Simulation summary

With rev-vdW-DF2, we obtain for intermetallic Rh₇Pt₂ [P-31m, No. 162] a volume of 14.2 Å³ per atom.
Calculations on intermetallic WRe₃ [P-6m2, No. 187] with r2SCAN meta-GGA yield a volume of 15.1 Å³ per atom.
With PBE0, we obtain for K2SrP4O12 [I-4] a volume of 15.3 Å³ per atom. In experiments on it, the volume is 14.74 Å³/atom (296 K, diffraction).
With HSE06 hybrid DFT, we obtain for bismuth copper selenide (BiCu₃Se₄) [Cm, No. 8] a volume of 22.1 Å³ per atom.
Calculations on BiSb₇Te₁₂ [C2/m, No. 12] with r2SCAN+rVV10 yield a volume of 33.1 Å³ per atom.
With HSE06 hybrid DFT, we obtain for AgCuGaInTe₄ [I-4, No. 82] a volume of 30.7 Å³ per atom.
Calculations on intermetallic Sc₂GaSn₃ [Amm2, No. 38] with r2SCAN meta-GGA yield a volume of 22.2 Å³ per atom.
Calculations on mercury zinc selenide (Hg₂ZnSe₃) [Imm2, No. 44] with r2SCAN+rVV10 yield a volume of 26.6 Å³ per atom.